Calculated properties

Crystal  Symmetry  Case  Method  Remark  Result  expt.
BaSrTi$_{2}$O$_{6}$  Amm2, orthorhombic  -  PBE  without LO-TO splitting  ω$_{max}$(Γ) 686 cm^-1  -
InCu$_{3}$O$_{2}$  R$\bar{3}$m, rhombohedral  (0001) biaxial strain, ε = +2.4%  PBEsol  -  lowest zone-centre optic mode frequency (negative when imaginary) 71.22 cm^-1  -
CdHfO3  C2/m  -  r²SCAN  -  ⟨d⟩ from the Hf site to its 6 NNs 2.104 angstrom  -
PbFCl  F$\bar{4}$3m, cubic  lattice parameters set to BaFCl values  LDA  -  lowest zone-centre optic mode frequency (negative when imaginary) -84.98 cm^-1; mean clamped-ion dielectric constant 4.007; static refractive index n(0) averaged over directions 2.002; optical anisotropy Δn (n$_{e}$ − n$_{o}$) 0.000  unstrained PbFCl (P4/nmm): refractive index = 2.15 (single crystal, at 420 nm)
B19 MoIr  -  -  PBEsol  -  ΔE$_{f}$ -0.35 eV/atom  -
FeNi$_{2}$  Cmcm, orthorhombic  -  LDA  -  magnetization M 1.32 Bohr magnetons per atom  FeNi2 (alloy, Fm-3m): saturation moment per atom = 1.444 μB (2 K, SQUID)
YBiTe3  R3m  -0.8% biaxial strain in the (0001) plane  PBE+D3(BJ)  -  V/N 32.8 Å³ per atom  -
TaNbN$_{2}$  P$\bar{6}$m2, hexagonal  -  PET-OMat-S (machine-learned potential)  -  G$_{Hill}$ 218.0 GPa; Hill Young's modulus E$_{H}$ 536.5 GPa; C11 615.7 GPa; C12 192.0 GPa; C13 151.7 GPa; C33 770.8 GPa  -
Sn$_{3}$SiO$_{8}$  R$\bar{3}$, rhombohedral  (0001) biaxial strain, ε = +1.6%  PBEsol  -  V/N 10.4 Å³ per atom  -
HfSeTe  -  freestanding sheet  HSE06  -  theoretical band-gap energy 0.67 eV  -
SrCr2As2  I4/mmm  +1.2% uniaxial strain along [001]  PET-OMat-S (machine-learned potential)  doubtful: it relaxed to a cell whose proportions differ from the given one's by over 8%  V/N 20.5 Å³ per atom  -
CuVPCl  Fmm2, orthorhombic  -  LDA  not the ground state  density of states within about 0.4 eV of the Fermi energy 0.814 states/eV per atom; maximum spin magnetic moment on a single atom 1.726 Bohr magnetons  -
PbZn5STe5  P3m1  -  r²SCAN  -  m$_{e}$* 0.75 m0  -
tetragonal perovskite KNbO$_{3}$  -  -  GW (G0W0 from LDA)  -  theoretical min. direct gap 3.805 eV  -
GeSi$_{5}$N$_{8}$  F$\bar{4}$3m, cubic  -  PBEsol  -  theoretical min. direct gap 3.468 eV  -
Pb2SnTiO6  P4/mmm  -  revPBE  -  theoretical band-gap energy 1.87 eV  -
Rb$_{2}$GeSe$_{3}$  C2/m, monoclinic  (001) biaxial strain, ε = -1.5%  PET-OMat-S (machine-learned potential)  -  strain energy 1.246 meV atom⁻¹; average in-plane normal stress (+ tensile, − compressive) -0.369 GPa  -
TaMoSe$_{4}$  P2/m, monoclinic  -  rev-vdW-DF2  -  density of states within about 0.2 eV of the Fermi energy 0.535 states/eV per atom  -
InBP$_{2}$  R3m, rhombohedral  (0001) biaxial strain, ε = +1%  PBE  -  V/N 18.8 Å³ per atom  -
NbReS4  P-6m2  -  rev-vdW-DF2  -  lattice constant a 3.283 angstrom; cell parameter along the c axis 11.80 angstrom; theoretical density 6.140 g/cm3; mean distance to the closest neighbouring atom 2.436 angstrom  -
K$_{2}$SbNbO$_{6}$  P4/mmm, tetragonal  -  SevenNet-0 (machine-learned potential)  -  lowest zone-centre optic mode frequency (negative when imaginary) -174.7 cm^-1  -
HfZrO$_{4}$  Pc, monoclinic  uniaxial [010] strain of -2%  r²SCAN  -  theoretical band-gap energy 4.46 eV  -
In$_{5}$GaTe$_{2}$Se$_{4}$  P3m1, trigonal  uniaxial [11$\bar{2}$0] strain of +0.5%  PBE+D3(BJ)  -  lattice constant a 4.095 angstrom; cell parameter along the c axis 24.98 angstrom; theoretical density 5.543 g/cm3; mean distance to the closest neighbouring atom 2.697 angstrom; distance from tellurium to the closest atom in its first coordination shell 2.813 angstrom; longest Te bond length in the first coordination shell 2.816 angstrom  -
YAl$_{2}$N$_{3}$  C2/c, monoclinic  -  HSEsol  -  theoretical band-gap energy 2.60 eV  -
GeSc$_{2}$Te$_{4}$  Cccm, orthorhombic  -  PET-OMAD-S (machine-learned potential)  -  V/N 28.0 Å³ per atom  -
Al$_{2}$InN$_{3}$  Immm, orthorhombic  -  PBE  -  lowest zone-centre optic mode frequency (negative when imaginary) -99.77 cm^-1; mean clamped-ion dielectric constant 6.590; static refractive index n(0) averaged over directions 2.567  -
RuPt$_{2}$NiGe$_{4}$  Pm, monoclinic  -  PBE  -  V/N 16.0 Å³ per atom  -
PbRuPAs  P3m1, trigonal  -  PBEsol  -  density of states within about 0.2 eV of the Fermi energy 0.549 states/eV per atom; mean Fermi velocity ⟨v$_{F}$⟩ 5.212 10⁵ m/s  -
K2NiF4-type La$_{2}$CoO$_{4}$  -  -  vdW-DF2  -  magnetization M 0.23 Bohr magnetons per atom  -
HfSeS  P$\bar{3}$m1, trigonal  -  vdW-DF-C09  -  compression modulus 42 GPa  -
ZrCl3  P63/mcm  -0.8% biaxial strain in the (0001) plane  LDA  -  strain energy 0.434 meV atom⁻¹; average in-plane normal stress (+ tensile, − compressive) -0.377 GPa  -
AlGa2P2As  Imm2  -  PET-OMAD-S (machine-learned potential)  without LO-TO splitting  ω$_{max}$(Γ) 419 cm^-1  -